Computed values

Formula & Symmetry & System & Functional & Result & measured \\
\hline
In$_4$BiSb$_2$Se & I$\bar{4}$2m, no. 121 & (100) in-plane biaxial strain of -1% & GGA-PBEsol & wavenumber of the lowest-lying optical phonon at the Brillouin zone centre (negative if imaginary) 27.65 cm-1 & - \\
K$_3$AuSe$_2$ & R$\bar{3}$c, no. 167 & - & PBEsol+D3(BJ) & volume per atom 31.9 Å^3/atom & volume = 34.49 Å³/atom (diffraction) \\
YCu$_2$As$_2$ & P$\bar{3}$m1, no. 164 & - & OFR2 & electronic density of states near the Fermi level (within about 0.2 eV) 0.451 states/eV per atom & - \\
ordered Ta$_{0.5}$Nb$_{0.5}$Sb & Pmm2, no. 25 & - & r2SCAN+SOC & electronic density of states near the Fermi level (within about 0.2 eV) 0.224 states/eV per atom & - \\